PBEsol run on trigonal Pb5SnS6 in P-3m1 finished: lowest Γ-point phonon frequency excluding acoustic modes (imaginary reported as negative) = 29.26 cm⁻¹
PBEsol run on Sr2ScNbO6 in C2/m (remark: without LO-TO splitting) finished: highest phonon wavenumber at q = 0 (without LO–TO splitting) = 806 cm⁻¹
HSE03+SOC run on cubic VRu3B in Pm-3m finished: computed VBM–CBM gap = 0.00 eV
GW (G0W0@r²SCAN) run on In4GaP4Sb in Imm2, at 1.5 GPa finished: computed VBM–CBM gap = 0.94 eV
PET-OMat-S (machine-learned potential) run on RhAlCu6 in P4/mmm finished: volume per atom = 12.4 Å³/atom
PBEsol run on orthorhombic ordered Ba0.5Sr0.5MnSnSb in Amm2 finished: heat of formation = -0.35 eV atom⁻¹
CAM-B3LYP run on HgCN2 in P21/c, -1.5% biaxial strain in the (010) plane finished: computed VBM–CBM gap = 6.19 eV
HSE06@PBE run on tetragonal PbF4 in I4/mmm, +1% biaxial strain parallel to (001) finished: computed VBM–CBM gap = 3.69 eV
LDA run on trigonal ordered InP0.875As0.125 in P3m1 (remark: doubtful: it includes the strain energy of another functional's geometry) finished: heat of formation = -0.20 eV atom⁻¹
LDA run on tetragonal ordered In0.5Ga0.5Te in I4/mcm, uniaxial strain ε = -1.5% along [100] finished: lowest Γ-point phonon frequency excluding acoustic modes (imaginary reported as negative) = -47.67 cm⁻¹
PBEsol run on trigonal SrAg2Se2 in P-3m1 (remark: without LO-TO splitting) finished: highest phonon wavenumber at q = 0 (without LO–TO splitting) = 167 cm⁻¹
PBEsol run on cubic Cs2NaRhF6 in Fm-3m, +4.5% (001) biaxial strain, out-of-plane dimension fixed finished: lowest Γ-point phonon frequency excluding acoustic modes (imaginary reported as negative) = 58.93 cm⁻¹, average high-frequency dielectric constant = 2.503, polarization-averaged long-wavelength refractive index = 1.582, optical birefringence (extraordinary minus ordinary) = -0.003
PET-OMat-S (machine-learned potential) run on rhombohedral BeHg3S2Te2 in R3m finished: lowest Γ-point phonon frequency excluding acoustic modes (imaginary reported as negative) = 14.06 cm⁻¹
PET-MAD-S 1.6 (machine-learned potential) run on orthorhombic La2TeSeHF in Imm2 finished: v_t (polycrystal) = 2.445 km/s, elastic Debye temperature θ_D = 287.9 K
RS-DDH run on Sr3NiO4 in R-3c finished: computed VBM–CBM gap = 3.68 eV
PBEsol run on tetragonal ordered Ta0.5Nb0.5Pd in P4/mmm finished: lowest Γ-point phonon frequency excluding acoustic modes (imaginary reported as negative) = 101.6 cm⁻¹
PBEsol run on rhombohedral ordered SrSe0.5Te0.5 in R3m finished: computed VBM–CBM gap = 2.37 eV
TPSS run on B2 CsI finished: computed lowest direct band-gap energy E_dir = 4.198 eV; vs observed: band gap 6.3 eV (B2 (CsCl-type))
HSE06 run on Co2Si in Fm-3m finished: heat of formation = 0.20 eV atom⁻¹; vs observed: Co2Si (Pnma): formation enthalpy -123 kJ/mol (give or take 0.021, at 298 K, by Knudsen effusion mass spectrometry)
PBEsol run on BaHfN2 in I-42d finished: K_0 = 90 GPa
PBEsol run on Ca2AgInS4 in Cm finished: lowest Γ-point phonon frequency excluding acoustic modes (imaginary reported as negative) = 44.03 cm⁻¹
rSCAN run on rhombohedral CdO in R3m, uniaxial strain ε = -2% along [0001] (remark: doubtful: the gap is so narrow that the bands may be crossed or inverted) finished: computed lowest direct band-gap energy E_dir = 0.114 eV; vs observed: unstrained CdO (phase not stated): smallest direct gap 2.28 eV (100 K, thermoreflectance)
AFQMC run on trigonal SrClI in P3m1 finished: atomisation energy per atom = 3.847 eV atom⁻¹
PET-MAD-S 1.6+D3(BJ) (machine-learned potential) run on trigonal In5AlAs6 in P3m1, uniaxial [1-100] strain of -2.25%, laterally clamped (remark: without LO-TO splitting) finished: highest phonon wavenumber at q = 0 (without LO–TO splitting) = 375 cm⁻¹
r2SCAN run on Hf3PbO8 in Immm, -2% biaxial strain in the (001) plane finished: lattice parameter a = 6.400 Å, unit cell dimension b = 6.736 Å, cell parameter along the c axis = 6.970 Å, volumetric mass density = 9.624 g/cm³, average nearest-neighbor distance = 2.068 Å, distance from hafnium to the closest atom in its first coordination shell = 2.056 Å
HSE06+D3(BJ) run on 4Hb-TaS2 in P63/mmc, -1% biaxial strain parallel to (0001) finished: computed VBM–CBM gap = 0.00 eV
LDA run on cubic MgZrIrCo in F-43m finished: density of states within about 0.2 eV of the Fermi energy = 0.367 states/eV per atom, mean Fermi velocity ⟨v_F⟩ = 3.351 10⁵ m/s
HSE06 run on trigonal LaTiTaO6 in P-31c, -0.5% biaxial strain parallel to (0001) finished: computed lowest direct band-gap energy E_dir = 5.300 eV
GW (G0W0@PBEsol) run on monoclinic Sr4HfPbO8 in P2/m, under +2.25% shear between [001] and [010] finished: computed lowest direct band-gap energy E_dir = 3.127 eV
PET-OMat-S (machine-learned potential) run on monoclinic PtPdTl in C2/m finished: modulus of rigidity (Hill average) = 33.27 GPa, Hill Young's modulus E_H = 92.02 GPa, Poisson's ratio from the Hill-averaged bulk and shear moduli = 0.383, longitudinal sound velocity v_l (polycrystalline) = 3.349 km/s, v_t (polycrystal) = 1.458 km/s, elastic Debye temperature θ_D = 187.4 K
LAK run on rhombohedral AlBN2 in R3m, under an applied pressure of 6 GPa finished: volume per atom = 8.1 Å³/atom
LC-ωPBE run on rhombohedral ZnAlSbTe in R3m finished: computed VBM–CBM gap = 6.38 eV